Calculated properties

When rhombohedral Hg5SSeTe3 in R3m, rhombohedral (+1% [0001] uniaxial strain) is calculated with GGA-PBEsol, the volume is 31.6 Å³/atom.
We ran evGW@r²SCAN on Zn3CdO2S2 in C2 (+3% biaxial strain in the (001) plane) and found that its calculated band gap is 2.43 eV.
When orthorhombic Ti3GeO8 in Pmmm, orthorhombic is calculated with DSH, the calculated smallest direct gap is 3.833 eV.
In the lab, unstrained CaGe2O5 (P1) shows a volume of 11.28 Å³/atom (diffraction). When titanite-type CaGe2O5 in C2/c (-3% uniaxial strain along [010]) is calculated with PET-OMat-S (machine-learned potential), the volume is 11.7 Å³/atom.
When rhombohedral V2CuC in R-3m, rhombohedral (lattice fixed to that of V2RhC) is calculated with r²SCAN, the phonon-limited resistivity at 300 K is 37.0 μΩ cm.
We ran LAK on trigonal ZrTi2Se6 in P-3m1, trigonal (uniaxially strained by -3.6% along [1-100], zero transverse strain) and found that its density of states within about 0.2 eV of the Fermi level is 0.151 states/eV per atom.
We ran PET-OMat-S (machine-learned potential) on cubic CuInSn in F-43m, cubic and found that its lowest optical phonon at the zone centre (negative if imaginary) is 112.9 cm⁻¹.
When tetragonal lithium tetraiodoaluminate (LiAlI4) in I-4, tetragonal is calculated with r²SCAN, the volume is 41.3 Å³/atom.
In experiments on AgGaTe2 (I-42d), the volume is 29.51 Å³/atom (diffraction). We ran r²SCAN+D3(BJ) on AgGaTe2 in I-42d and found that its volume is 30.0 Å³/atom.
When NaHSe in R-3m is calculated with SCAN0, the volume is 18.9 Å³/atom.
When tetragonal Pt4GeSi in P4/mmm, tetragonal is calculated with HISS (remark: without LO-TO splitting), the highest zone-center phonon frequency is 389 cm-1.
When monoclinic Mg4CdZnS6 in P2/m, monoclinic is calculated with HSE, the calculated smallest direct gap is 2.794 eV.
We ran GAM on trigonal SrCa2Te3 in P-3m1, trigonal and found that its lowest optical phonon at the zone centre (negative if imaginary) is 57.60 cm⁻¹, its mean electronic relative permittivity is 6.107, its long-wavelength refractive index (mean over directions) is 2.471 and its birefringence (extraordinary less ordinary index) is 0.003.
When tetragonal ZrInSe in P4/nmm, tetragonal is calculated with r²SCAN, the density is 7.215 g/cm³, the mean distance to the nearest neighbour is 2.825 Å, the lattice constant a is 3.881 Å, the lattice constant c is 8.710 Å and the mean distance from the In site to its 4 nearest neighbours is 2.744 Å.
We ran HSE on rhombohedral In5As4Sb in R3m, rhombohedral (uniaxially strained by +1.5% along [11-20], zero transverse strain) and found that its energy relative to the unstrained cell is 1.899 meV/atom and its uniaxial stress, positive in tension is 1.388 GPa.
When cubic CrIr3 in Pm-3m, cubic (ε_biax = +1.5% in the (110) plane, all other strains zero) is calculated with LDA, the density of states within about 0.2 eV of the Fermi level is 0.764 states/eV per atom, the mean Fermi velocity is 5.319 10⁵ m/s, the spin polarisation near the Fermi level is 38.06 %, the largest spin moment on one atom is 1.460 μB, the energy relative to the unstrained cell is 16.12 meV/atom and the mean in-plane stress, positive in tension is 12.66 GPa.
We ran GGA-PBEsol on orthorhombic BaAg2SnS4 in I222, orthorhombic (uniaxially strained by -3.6% along [010], zero transverse strain) and found that its lowest optical phonon at the zone centre (negative if imaginary) is 41.61 cm⁻¹.
When 3R-MoSe2 in R3m is calculated with r²SCAN+D3(BJ), the volume is 20.5 Å³/atom.
When monoclinic Sr2CAs2BrI in Cm, monoclinic is calculated with r²SCAN, the calculated smallest direct gap is 1.528 eV.
When tetragonal Pb5SSe3Te in I4mm, tetragonal (-2.25% [001] uniaxial strain) is calculated with GGA-PBEsol (remark: without LO-TO splitting), the highest zone-center phonon frequency is 198 cm-1.
We ran GGA-PBEsol on monoclinic Cd2Mg2HgZnS6 in Cm, monoclinic and found that its mean electron effective mass is 0.17 m_e.
When Mg2CdSe2Te in Cmc21 (-3% uniaxial strain along [100]) is calculated with GGA-PBEsol, the calculated band gap is 1.67 eV.
We ran GGA-PBEsol on CaScCu2Ge2 in P-3m1 and found that its bulk modulus is 79 GPa.
We ran PET-OMat-S (machine-learned potential) on tetragonal In2GaAlN4 in P-42m, tetragonal (biaxially strained by -2% in the (001) plane) and found that its volume is 13.2 Å³/atom.